Within HSE, an isolated sheet of AuInS2 is found to have a calculated band gap of 0.00 eV.
BrPTi [P3m1] ((0001) in-plane biaxial strain of -0.5%) was studied in HSE, where its calculated min. direct gap equals 1.983 eV.
Within SevenNet-l3i5 (machine-learned potential), NbO8Zr3 [Pmm2] is found to have a volume of 11.6 A^3/atom.
Within AM05, Ag2CuNi3Sn2 [Pmm2] (remark: doubtful: it includes the strain energy of another functional's geometry) is found to have an enthalpy of formation of -0.04 eV atom⁻¹.
Cd4HgSe5 [P3m1] (P3m1 order with 10% unlike pairs) was studied in r²SCAN, where its total energy with respect to the P3m1 configuration with 20% unlike-atom pairs equals -0.564 meV per atom.
Within HSE06+D3(BJ)-ATM, KAlF4 (potassium aluminium tetrafluoride) [I-4m2] ([100]–[001] shear strain: +3%) is found to have a calculated min. direct gap of 8.614 eV.
Co3Fe4Ni [P4/mmm] was studied in AM05, where its density of states N(E) averaged over approximately EF ± 0.2 eV equals 1.012 states/eV per atom, its spin polarisation in the vicinity of the Fermi level equals -70.91 % and its largest local magnetic moment (spin contribution) equals 2.695 μ_B.
MoReSe4 [P-6m2] was studied in PBE+D3(BJ), where its density of states N(E) averaged over approximately EF ± 0.2 eV equals 0.561 states/eV per atom.
C2SiSn [P3m1] ((0001) in-plane biaxial strain of -1.5%) was studied in GW (G0W0@PBE), where its calculated min. direct gap equals 3.005 eV.
As measured, unstrained BN (hexagonal, AA' stacking, P63/mmc) has a highest zone-centre phonon of 1366 cm⁻¹ (Raman spectroscopy). BN (boron nitride) [Fmm2] (uniaxial strain ε = -2% along [010]) was studied in rev-vdW-DF2 (remark: without LO-TO splitting), where its top zone-centre optical mode equals 1342 cm-1.
Within r²SCAN+rVV10, Co2InSb [P21] (under 4 GPa) is found to have a calculated band gap of 0.00 eV.
When NiSi (Pnma) is measured, the volume is 12.10 Å³/atom (diffraction). Within AM05, MnP-type nickel monosilicide [Pnma] is found to have a volume of 11.7 A^3/atom.
Within GGA-PBE, Al4B3P7 [Cm] (+1% biaxial strain in (001), no Poisson relaxation) is found to have a mean nearest-neighbour (NN) spacing of 2.125 Å, a minimum first-shell distance around Al of 2.307 Å and a maximum first-shell bond length around aluminum of 2.431 Å.
Within GGA-PBE, tetragonal O3PbV (ferromagnetic) is found to have a density of states N(E) averaged over approximately EF ± 0.4 eV of 0.273 states/eV per atom, a spin polarisation in the vicinity of the Fermi level of 98.06 % and a largest local magnetic moment (spin contribution) of 1.107 μ_B.
As measured, unstrained Mo2N (I41/amd) has a volume of 11.76 Å³/atom (diffraction). beta-dimolybdenum nitride ((110) in-plane biaxial strain of +2%) was studied in GGA-PBE, where its volume equals 12.4 A^3/atom.
Au2SnTe3 [Imm2] was studied in GGA-PBE, where its volume equals 34.7 A^3/atom.